r2SCAN+rVV10 gives a (001) slab of ThMo2Ge2C (P4/mmm) a surface energy γ of 1.74 J/m2.
r2SCAN+rVV10 gives Y5Sn3 (P63/mcm) a formation energy per atom of -0.90 eV per atom. Experimentally, Y5Sn3 (P63/mcm) has a formation enthalpy of -582.4 kJ/mol (calorimetry).